Calculated properties

When CdGe2O5 (space group P-1) is calculated with r²SCAN+rVV10, the lattice thermal conductivity along a at 300 K by the Boltzmann equation in r2SCAN is 4.21 W/(m K), the lattice thermal conductivity along b at 300 K by the Boltzmann equation in r2SCAN is 4.02 W/(m K), the lattice thermal conductivity along c at 300 K by the Boltzmann equation in r2SCAN is 4.40 W/(m K), the free path beyond which half of the heat is carried at 300 K by the Boltzmann equation in r2SCAN is 19.6 nm, the mean lattice thermal conductivity with one isotope of each element at 300 K by the Boltzmann equation in r2SCAN is 4.41 W/(m K) and the share of the heat-carrying phonons' scattering that is by four-phonon collisions at 300 K by the Boltzmann equation in r2SCAN is 11.0 %.

We ran r²SCAN+rVV10 on Pb3CdSe4 (space group R-3m) and found that its volume is 27.2 Å³ per atom.

When wurtzite MgTe (space group P63mc) is calculated with DFT (r2SCAN), the volume is 33.8 Å³ per atom. In the lab, it shows a volume of 32.42 Å³/atom (diffraction).

When Ga2Se5 (space group C2/m) is calculated with hybrid DFT (HSE06), the computed band gap is 1.76 eV.

We ran DFT (r2SCAN) on AlMgSr (space group Imma) and found that its density is 2.85 g/cm³, its energy above competing phases is 35 meV/atom, its cohesive energy is 2.54 eV/atom and its states at Fermi level is 0.59 per eV per atom.

We ran Boltzmann equation in r²SCAN+rVV10 on SnZnLi2Se4 (space group Pc) and found that its share of the lattice thermal conductivity that is tunnelling between modes at 300 K by the Boltzmann equation in r2SCAN is 2.10 %, its ratio of the best direction's lattice thermal conductivity to the worst's at 300 K by the Boltzmann equation in r2SCAN is 1.24, its lattice thermal conductivity in its worst direction at 300 K by the Boltzmann equation in r2SCAN is 4.29 W/(m K), its mean width of the phonons, as a share of their frequency, at 300 K by the Boltzmann equation in r2SCAN is 1.30 % and its mean lattice thermal conductivity in r2SCAN with dispersion forces at 300 K is 4.73 W/(m K).

We ran r²SCAN+rVV10 on Na3AlF6 (space group P21/c) and found that its formation energy is -3.46 eV per atom. Experimentally, it has a formation enthalpy of -3297 kJ/mol (cryolite, monoclinic, 298 K).

We ran DFT (r2SCAN) on Fe8Ta3Mg (space group P3m1) and found that its shear modulus is 96 GPa and its Young's modulus is 241 GPa.